Calculated properties

crystal; space group; case; method; remark; result; measured
MgRhCuGa; Pmmm; -; mBEEF; -; "density of states within about 0.2 eV of the Fermi level 0.469 states/eV per atom; mean Fermi velocity 5.597 10⁵ m/s"; -
Cs₃Rb₃Au₄I₂; C2/m; -; HSE06 hybrid DFT; -; volume 51.3 Å³ per atom; -
Cd₃HgSTe₃; Pm; P = 1.5 GPa; PET-OMat-S (machine-learned potential); -; volume 32.5 Å³ per atom; -
CaRhSi; P4/nmm; -; r2SCAN meta-GGA; -; formation energy -0.89 eV per atom; -
SnSb₂S₂Te₂; R3m; +0.8% [11̄00] uniaxial strain; HSE06 hybrid DFT; -; theoretical band gap 0.19 eV; -
Fe2NiTe3; R-3c; -; r2SCAN meta-GGA; -; volume 17.5 Å³ per atom; -
In2Bi2Se5; P-3m1; -3% biaxial strain in the (0001) plane; BEEF-vdW; -; volume 29.0 Å³ per atom; -
Pd2NiSn; Fm-3m; -; DFT-LDA; -; "density of states within about 0.2 eV of the Fermi level 0.583 states/eV per atom; mean Fermi velocity 5.923 10⁵ m/s"; -
Mg₄CdZnO₆; P3̄m1; -; DFT (PBEsol); -; "elastic constant C13 88.89 GPa; elastic constant C33 315.9 GPa; elastic constant C44 76.14 GPa; median energy of the optical transitions 9.033 eV; Poisson's ratio (Hill average) 0.266; longitudinal speed of sound in a polycrystal 7.378 km/s"; -
SrZrV₂O₈; P3̄m1; -; r2SCAN+D3(BJ); doubtful; hole mass (harmonic mean over directions) 2.006 m_e; -
CsVBr₆; C2/m; in the CsVCl₆ lattice; optB88-vdW; -; density of states within about 0.2 eV of the Fermi level 0.293 states/eV per atom; -
Mg₃HgO₄; Imm2; -; r2SCAN meta-GGA; -; lowest optical phonon at the zone centre (negative if imaginary) 51.38 cm⁻¹; -
Ta₂CoRu₅; I4/mmm; -; OFR2; -; density of states within about 0.2 eV of the Fermi level 1.091 states/eV per atom; -
Ni₅PtRh₂; I4/mmm; -; MACE-MPA-0 (machine-learned potential); -; bulk modulus 220 GPa; -
antiperovskite Ba₃SnO; -; -; r2SCAN meta-GGA; -; volume 32.7 Å³ per atom; volume 32.34 Å³/atom (diffraction)
NaIn₂I₂Cl; C2/c; -; HSE06 hybrid DFT; -; theoretical band gap 2.04 eV; -
ScZn2SbSO5; P1; -; MACE-MPA-0 (machine-learned potential); -; bulk modulus 139 GPa; -
In4AlPSb4; R3m; on the lattice of Ga4AlPSb4; HSE06 hybrid DFT; doubtful; theoretical band gap 0.29 eV; -
GdCuO₂; P6₃/mmc; biaxially strained by -3% in the (0001) plane, cell otherwise fixed; DD-r2SCANH; -; largest spin moment on one atom 6.931 μB; -
MgCdSSe; P3m1; (0001)-plane biaxial strain: -1.5%; DFT-LDA; -; theoretical band gap 1.29 eV; -
calcium hydride (CaH₂); Fm3̄m; -; DFT (PBEsol); -; "Poisson's ratio (Hill average) 0.215; longitudinal speed of sound in a polycrystal 7.051 km/s; transverse speed of sound in a polycrystal 4.249 km/s; elastic Debye temperature 596.7 K"; -
BaAlSiN₃; P2₁; -; DFT (PBEsol); -; bulk modulus 159 GPa; -
CuAgCdSiS₂Te₂; C2; -; HSE06 hybrid DFT; -; "highest zone-centre vibration of the computed cell 465.8 cm⁻¹; energy of mixing from Cu2CdSiS2Te2 and Ag2CdSiS2Te2 in the Fmm2 structure 1.013 meV/atom"; -
TaNbAs₄; Cm; -; r2SCAN meta-GGA; -; theoretical band gap 0.00 eV; -
InMoO₄F; C2/m; -1.5% [001] uniaxial strain; HSE06 hybrid DFT; -; theoretical band gap 5.49 eV; -
InAl₃P₂As₂; R3m; -; PET-OMat-S+D3(BJ) (machine-learned potential); -; volume 22.8 Å³ per atom; -
Au₂AgIn₂Sn; P4̄m2; (001)-plane biaxial strain: -0.75%; DFT-LDA; -; density of states within about 0.2 eV of the Fermi level 0.332 states/eV per atom; -
TaAgCu₂; P4/mmm; -; rSCAN; -; "density of states within about 0.2 eV of the Fermi level 0.628 states/eV per atom; mean Fermi velocity 4.980 10⁵ m/s"; -
eta-AuSn4; Ccce; +3% uniaxial strain along [100]; DFT (PBEsol); -; volume 25.1 Å³ per atom; unstrained AuSn4 (Aea2): volume 24.84 Å³/atom (diffraction)
cobalt metaphosphate (CoP₂O₆); P3̄1m; -; EV93; "not the ground state; doubtful"; hole mass (harmonic mean over directions) 7.234 m_e; -
MgHgTe₂; P4̄m2; (001)-plane biaxial strain: +0.5%; HSE06 hybrid DFT; -; strain normal to the (001) plane -0.674 %; -
Ta₂W₂Ag; I4/mmm; -; LAK; doubtful: it relaxed to a cell whose proportions differ from the given one's by over 8%; density of states within about 0.2 eV of the Fermi level 0.888 states/eV per atom; -